{"formula": "Ag₃MnCa₂Ge₄", "sg": "C222, no. 21", "xc": "r²SCAN", "atomic volume [Å³/atom]": 20.0}
{"formula": "SnMgPbTe₃", "sg": "Imm2, no. 44", "xc": "DFT-LDA", "atomic volume [Å³/atom]": 29.3}
{"formula": "KRb3Sr4Bi4", "sg": "I4mm", "case": "+3.6% biaxial strain in the (001) plane, other dimensions held", "xc": "SevenNet-0+D3(BJ) (machine-learned potential)", "remark": "doubtful: it relaxed to a cell whose proportions differ from the given one's by over 8%; without LO-TO splitting", "highest Γ-point phonon frequency [cm-1]": 104}
{"formula": "ZrNbGe₂As₂", "sg": "P4mm, no. 99", "case": "in the HfZrGe₂As₂ lattice", "xc": "PBEsol+DMFT", "long-time d-shell moment in the paramagnet (maximum over sites) [μB]": 0.069, "maximum equal-time d-shell moment [μB]": 1.717, "m*/m_band": 1.029}
{"formula": "CaBaBO₃F", "sg": "P6̄, no. 174", "xc": "HSE", "computed band gap [eV]": 4.97}
{"formula": "TaNaLi₂S₄", "sg": "P4̄2m, no. 111", "case": "+4.5% equibiaxial strain in (001), other strain components zero", "xc": "DFT-LDA", "computed minimum direct band gap [eV]": 3.249}
{"formula": "Ga₂Ir₃Sr", "sg": "P6/mmm, no. 191", "xc": "DFT-LDA", "remark": "doubtful", "DOS within ~0.2 eV of EF [states/eV per atom]": 0.509}
{"formula": "Pb3SeTe2", "sg": "Immm", "case": "+2% biaxial strain in the (001) plane", "xc": "GGA-PBEsol", "atomic volume [Å³/atom]": 32.6}
{"formula": "Al₂Ru₃Mo", "sg": "P4/mmm, no. 123", "xc": "HSE12s", "compression modulus [GPa]": 254}
{"formula": "A15 OsNb₃", "xc": "GGA-PBEsol", "atomic volume [Å³/atom]": 16.6, "experimental value": "volume = 16.93 Å³/atom (diffraction)"}
{"formula": "PtVGe", "sg": "P2₁/m, no. 11", "xc": "HSE", "atomic volume [Å³/atom]": 14.3}
{"formula": "ScY₃Mg₂", "sg": "P4/mmm, no. 123", "case": "uniaxially strained by +3% along [100], zero transverse strain", "xc": "HSE", "computed band gap [eV]": 0.00}